Simulation summary

1. CsAsTeO<sub>6</sub> (space group No. 149): r2SCAN volume per atom 16.8 Å³ per atom
2. disilicon hexaiodide (space group No. 148): r²SCAN+rVV10 volume per atom 40.9 Å³ per atom [experiment: volume = 40.90 Å³/atom (173 K, diffraction)]
3. RbCdVBr<sub>6</sub> (space group No. 5): r²SCAN+U+rVV10 volume per atom 33.9 Å³ per atom
4. UMoB4 (space group Cmmm): r2SCAN volume per atom 10.6 Å³ per atom